DFT results

DFT-HSE06 gives U$_{2}$CeTl$_{2}$S$_{6}$ [C2/m, #12] a calculated band gap of 0.72 eV.
DFT-r2SCAN gives Ni$_{2}$KSe$_{3}$ [R$\bar{3}$m, #166] a r²SCAN energy gap without spin-orbit interaction of 0.51 eV.
DFT-r2SCAN gives Ti13Sn3 [Pm] a magnetization M of 0.00 μB/atom.
DFT-r2SCAN gives Sn$_{3}$PdRu$_{2}$Mg$_{3}$ [P$\bar{6}$2m, #189] a nearest-neighbour Mg–Pd distance of 2.63 Å, a nearest-neighbour Mg–Ru distance of 2.74 Å and a nearest-neighbour Ru–Sn distance of 2.85 Å.
r2SCAN+rVV10 shifted to the HSE06 gap gives LiNaCsBr$_{3}$ [Cmcm, #63] an absorption threshold for vertical transitions at α = 1 μm⁻¹ of 5.79 eV, a calculated energy difference ΔE (absorption onset minus band gap) of 0.03 eV, an absorption threshold for vertical transitions at α = 10 μm⁻¹ of 6.63 eV, a direct-transition absorption coefficient α(589 nm) of 0.00 per μm and an ideal solar cell efficiency for a 0.5 μm thick absorber with direct absorption only of 0.0 %.
r2SCAN+rVV10 shifted to the HSE06 gap gives C14H12N2O4S [P21] an absorption threshold for vertical transitions at α = 1 μm⁻¹ of 3.24 eV, a calculated energy difference ΔE (absorption onset minus band gap) of 0.07 eV, an absorption threshold for vertical transitions at α = 10 μm⁻¹ of 4.22 eV, a direct-transition absorption coefficient α(589 nm) of 0.00 per μm and an ideal solar cell efficiency for a 0.5 μm thick absorber with direct absorption only of 2.1 %.
DFT-r2SCAN gives VScSb [Pnma, #62] a V spin moment magnitude (with SOC) of 2.06 μ_B.
r2SCAN+rVV10 shifted to the HSE06 gap predicts that germanium(II) sulfide [Imm2, #44] has a n$_{∞}$ of 2.87, an ε$_{inf}$ of 8.22, a RI at 589 nm of 3.26, a long-wavelength birefringence of 0.159, a Δn at 589 nm of 0.222 and an absorption threshold for vertical transitions at α = 1 μm⁻¹ of 2.03 eV. Experimentally, GeS (Pnma) has a refractive index of 3.48 (at 589 nm) and an electronic permittivity of 14.8 (along c).
DFT-r2SCAN gives Y$_{3}$Ca$_{5}$S$_{8}$ [R$\bar{3}$m, #166] an EFG tensor eigenvalue V$_{zz}$ for Y of 0.09 ×10²¹ V/m² and an EFG asymmetry parameter η at the Y site of 0.90.
DFT-r2SCAN predicts that KB5O7(OH)2 [P21/c] has a hole effective mass at 17 degrees from the direction perpendicular to the ab plane of 5.0 mₑ, a m*$_{h}$,b of 8.4 mₑ and a hole effective mass at 17° from the a axis of 13 mₑ.
r2SCAN+U predicts that V$_{4}$FeMnO$_{12}$ [C2, #5] has a modulus of rigidity of 26.5 GPa, an E-modulus of 69.1 GPa, a Poisson's ratio (μ) of 0.30, a ρ of 3.38 g/cc, a modulus of hydrostatic compression of 57.6 GPa and an elastic anisotropy index Aᵁ of 0.21.
DFT-r2SCAN predicts that Ag6AuZn [Amm2] has an imaginary part of the interband dielectric function at 0.5 eV of 75, an imaginary part of the interband dielectric function at 0.75 eV of 26, an imaginary part of the interband dielectric function at 1 eV of 18, an imaginary part of the interband dielectric function at 1.25 eV of 24, an imaginary part of the interband dielectric function at 1.5 eV of 12 and an imaginary part of the interband dielectric function at 2 eV of 4.6.
DFT-r2SCAN predicts that Cu$_{3}$AsSe$_{4}$ [Pmn2$_{1}$, #31] has a nearest-neighbour Cu–Se distance of 2.37 Å and a nearest-neighbour As–Se distance of 2.41 Å.
DFT-r2SCAN predicts that Ga$_{8}$Ag$_{2}$Cu$_{3}$ [P2/m, #10] has a mean Bader effective charge Q$_{B}$ of Cu of -0.22 e, a mean Bader effective charge Q$_{B}$ of Ag of -0.32 e and a mean Bader effective charge Q$_{B}$ of Ga of 0.16 e.
DFT-r2SCAN predicts that CrAlGa$_{2}$Se$_{6}$ [C2/c, #15] has a size of the Al NMR quadrupolar coupling C$_{Q}$ of 5.05 MHz, a highest NQR transition frequency for Al of 1.51 MHz, an EFG tensor eigenvalue V$_{zz}$ for Cr of 0.73 ×10²¹ V/m², an EFG asymmetry parameter η at the Cr site of 0.40, a size of the Cr NMR quadrupolar coupling C$_{Q}$ of 2.65 MHz and a highest NQR transition frequency for Cr of 1.36 MHz.
r2SCAN + SOC predicts that CaBi2F8 [C2/m] has an electronic band gap at the r2SCAN+SOC level of 4.31 eV.